Q: What does PBEsol give for HfO2 (space group P42/nmc)?
A: The volume per atom is 10.9 A^3/atom.
Measurements on HfO2 (P21/c) find a volume of 11.53 Å³/atom (diffraction).